Calculated properties

crystal	symmetry	system	experiment	method	remark	result
trigonal InGa2Sb3	No. 156	-	-	RPBE	-	volume 33.3 Å³ per atom
orthorhombic Pb4SSe3	No. 25	-	-	rev-vdW-DF2	-	volume 28.7 Å³ per atom
PbBi2Te4	-	two-dimensional (2D) nanosheet	-	PBEsol	without LO-TO splitting	highest zone-center phonon 144 cm⁻¹
trigonal VSnPtSe6	No. 156	(0001) biaxial strain, ε = +1%	-	rev-vdW-DF2	-	magnetic moment 0.14 μB per atom
orthorhombic Cs2Cu2Br3Cl3	No. 42	-	-	PBEsol	-	volume 27.5 Å³ per atom
hexagonal La4CdOS6	No. 186	-	-	r2SCAN	doubtful	hole mass (harmonic mean over directions) 1.267 m_e
Cs3As5O9	P31m	-	a = 8.455, c = 6.026 Å (single crystal, single-crystal X-ray diffraction)	PBE	-	lattice constant a 8.719 Å; lattice constant c 6.231 Å; density 3.713 g/cm³; mean distance to the nearest neighbour 1.997 Å
tetragonal NiMgZn2	No. 123	in the unit cell of NiHgZn2	-	LDA	-	density of states within about 0.2 eV of the Fermi level 0.470 states/eV per atom
monoclinic In4Ga2N3As3	No. 8	-	-	PBEsol	-	density 6.183 g/cm³; mean distance to the nearest neighbour 2.216 Å; lattice constant a 16.73 Å; lattice constant b 3.669 Å; lattice constant c 7.792 Å; β of the conventional cell 103.6 °
trigonal Mo3CrN4	No. 164	-	-	PBEsol	-	density of states within about 0.2 eV of the Fermi level 0.565 states/eV per atom; shear modulus (Hill average) 245.7 GPa; Young's modulus (Hill average) 606.6 GPa; elastic constant C11 626.1 GPa; elastic constant C12 213.7 GPa; elastic constant C13 238.5 GPa
tetragonal Pt2NCl	No. 115	-	-	MACE-MPA-0 (machine-learned potential)	-	elastic constant C44 15.75 GPa; Poisson's ratio (Hill average) 0.415; longitudinal speed of sound in a polycrystal 3.249 km/s; transverse speed of sound in a polycrystal 1.238 km/s; elastic Debye temperature 166.0 K
orthorhombic In2O3 (indium sesquioxide)	No. 62	-	-	SCAN	doubtful: it includes the strain energy of another functional's geometry	energy relative to the Ia-3 structure 223.0 meV/atom
hexagonal WO3	P6/mmm	-	volume = 14.99 Å³/atom (diffraction)	PBE	-	volume 15.4 Å³ per atom
trigonal TiPtS4	No. 164	-	-	optB88-vdW	without LO-TO splitting	highest zone-center phonon 348 cm⁻¹
tetragonal Ta4VC5	No. 139	[100] axis strained uniaxially by +1%	-	PET-OMAD-S (machine-learned potential)	-	energy relative to the unstrained cell 1.134 meV/atom; uniaxial stress, positive in tension 3.555 GPa
orthorhombic Eu2PbBi2	No. 72	-	-	PBE+U	-	magnetic moment 0.00 μB per atom